Formula, Space group, Case, Functional, Remark, Result, measured
Sc2HfO5, C2/c, -, PBEsol, -, bulk modulus 181 GPa, -
Ba3Ti2O6, I4/mmm, -, MACE-MPA-0 (machine-learned potential), -, shear modulus (Hill average) 41.95 GPa; Young's modulus (Hill average) 104.7 GPa; elastic constant C11 150.6 GPa; elastic constant C12 60.49 GPa; elastic constant C13 41.64 GPa; elastic constant C33 76.78 GPa, -
SnSTe, I2₁2₁2₁, -3% uniaxial strain along [100], HSE06, without LO-TO splitting, highest zone-center phonon 337 cm-1, -
Be₅Sc, P6/mmm, -, rMS-RPBEl, -, volume 10.7 Å³/atom, -
MgBiS₂I, C2/m, -, r²SCAN, -, long-wavelength refractive index (mean over directions) 2.637, -
Al₂SSe₂, Cc, "+2% biaxial strain in the (010) plane, other dimensions held", r²SCAN, -, "energy relative to the unstrained cell 4.949 meV/atom; mean in-plane stress, positive in tension 1.562 GPa", -
Mg₅PdSn, P4/mmm, -, SG4, -, density of states within about 0.2 eV of the Fermi level 0.278 states/eV per atom; shear modulus (Hill average) 32.87 GPa; Young's modulus (Hill average) 82.15 GPa; elastic constant C11 105.4 GPa; elastic constant C12 17.41 GPa; elastic constant C13 41.22 GPa, -
Mg3SnSe4, Cmmm, -, TM, -, formation energy -1.04 eV/atom, -
TaRuO4, Cmmm, -, PBEsol+SOC, -, magnetic moment 0.14 μB/atom, -
LiTiPtGa, F4̄3m, -, HSE06, -, calculated smallest direct gap 2.211 eV; hole mass (harmonic mean over directions) 0.890 m_e, -
Cd₅Se₃Te₂, Immm, -, r²SCAN, -, calculated band gap 0.00 eV, "CdSe0.6Te0.4 (hexagonal, P63mc): band gap 1.55 eV (film, optical absorption)"
hexagonal La₂O₃, P3̄m1, +3.6% shear strain between [0001] and [11-20], DD-PBE0, -, calculated band gap 5.67 eV, unstrained La2O3 (P-3m1): band gap 6.0 eV
Nb₄CP₂N, P3̄m1, -, PBEsol, -, volume 13.2 Å³/atom, -
L21 TaFe₂Al, -, +1.6% biaxial strain in the (110) plane, r²SCAN, without LO-TO splitting, highest zone-center phonon 350 cm-1, -
Ba₂SCl₂, P3̄m1, -, PET-OMat-S+D3(BJ) (machine-learned potential), -, shear modulus (Hill average) 14.46 GPa; Young's modulus (Hill average) 38.04 GPa; elastic constant C11 54.89 GPa; elastic constant C12 30.60 GPa; elastic constant C13 26.94 GPa; elastic constant C33 38.50 GPa, -
BaC₂N₂S₂, C2/c, -, r²SCAN, -, mean electronic relative permittivity 3.139; long-wavelength refractive index (mean over directions) 1.772, -
MgAg₂SnS₄, P4̄2m, -, HSE06, -, lattice constant a 5.662 Å; lattice constant c 6.005 Å; density 4.200 g/cm³; mean distance to the nearest neighbour 2.459 Å; shortest distance from S to its first shell of neighbours 2.414 Å; longest distance from S to its first shell of neighbours 2.569 Å, -
Li₂SiS₃, Cmc2₁, at 4 GPa, GW (G0W0 from HSE06), -, calculated smallest direct gap 5.376 eV, -
Au₂Ga, P6₃/mmc, -, AM05, -, volume 18.7 Å³/atom, Au2Ga (Cmc21): volume 16.81 Å³/atom (diffraction)
LuOI, P4/nmm, -, rev-vdW-DF2, -, lowest optical phonon at the zone centre (negative if imaginary) 50.94 cm⁻¹, -
CdY₂Ag, P4/mmm, -, r²SCAN, -, lowest optical phonon at the zone centre (negative if imaginary) 77.77 cm⁻¹, -
WVS₃Se, P3m1, +1.5% biaxial strain in the (0001) plane, r2SCAN+D3(BJ), -, lattice constant a 3.253 Å; lattice constant c 12.26 Å; density 6.060 g/cm³; mean distance to the nearest neighbour 2.413 Å; shortest distance from V to its first shell of neighbours 2.375 Å; longest distance from V to its first shell of neighbours 2.378 Å, -
ZrTi2Ru, P4/mmm, -, r2SCAN+rVV10, -, density of states within about 0.2 eV of the Fermi level 0.946 states/eV per atom; mean Fermi velocity 3.289 10⁵ m/s, -
half-Heusler MgPtSb, F-43m, -, r2SCAN-L, -, density of states within about 0.4 eV of the Fermi level 0.432 states/eV per atom, -
HfTiSi, P4/nmm, +0.8% uniaxial strain along [110], MACE-MPA-0 (machine-learned potential), -, lowest optical phonon at the zone centre (negative if imaginary) 94.98 cm⁻¹, -
ZrVCo, Imma, -, MACE-MPA-0 (machine-learned potential), -, elastic Debye temperature 349.7 K, -
BiSAt, P2₁/m, +3% uniaxial strain along [100], PBEsol, -, calculated smallest direct gap 1.479 eV, -
CdHfN2, R-3m, -1.6% biaxial strain in the (0001) plane, LDA, -, "energy relative to the unstrained cell 9.621 meV/atom; mean in-plane stress, positive in tension -7.756 GPa", -
InAl4SbAs4, Imm2, -, AM05, -, volume 25.2 Å³/atom, -
ScZrSnC, P6₃mc, -, MACE-MPA-0 (machine-learned potential), -, formation energy -0.77 eV/atom, -
LaYSbSe, P2/m, -, PBEsol, -, calculated band gap 0.00 eV, -
IrGaS, Pmn2₁, -, DD-RSH-CAM, -, calculated smallest direct gap 1.352 eV, -